Simulation summary

formula  space group  case  method  remark  result  expt.
VMoN2  P-3m1, trigonal  -  r²SCAN  -  atomic volume 9.3 A^3/atom  -
ordered GaP0.4Sb0.6  I-4m2, tetragonal  on the lattice of Al5P2Sb3  PET-OMat-S+D3(BJ) (machine-learned potential)  without LO-TO splitting  maximum zone-center phonon frequency (no LO-TO splitting) 327 cm⁻¹  -
Mn2NiSn  F-43m, cubic  -  PBEsol+DMFT  not the ground state  largest local d moment surviving at long times in the paramagnet 3.632 μB; maximum instantaneous local moment of a d shell 3.763 μB  -
Zr3C2S  P6_3/mmc, hexagonal  -  PBEsol  -  atomic volume 14.3 A^3/atom  -
MgGe2Zn2O5  R3m, rhombohedral  -  r²SCAN  -  E_form -1.39 eV per atom  -
WNbC2  Amm2  -  r²SCAN  -  E_form -0.23 eV per atom  -
Be2Zn3Se4Te  R3m, rhombohedral  -  r²SCAN  -  harmonic mean of the directional hole effective masses 0.368 m0  -
Zr2InN MAX phase  -  -  PET-OMat-S (machine-learned potential)  -  atomic volume 17.7 A^3/atom  -
α-yttrium dicarbide  -  +1% uniaxial strain along [110]  N12  -  atomic volume 13.5 A^3/atom  unstrained YC2 (I4/mmm): volume = 13.95 Å³/atom (diffraction)
Zn3PI3  Pm, monoclinic  -1.2% uniaxial strain along [100]  LDA  -  atomic volume 27.9 A^3/atom  -
HfRuRhIn  F-43m, cubic  -  LDA  -  atomic volume 15.9 A^3/atom  -
NiAlGe  F-43m, cubic  +1.6% uniaxial strain along [110]  SevenNet-l3i5 (machine-learned potential)  -  lowest q = 0 optical phonon frequency ν_opt (minus sign if imaginary) 188.0 cm⁻¹  -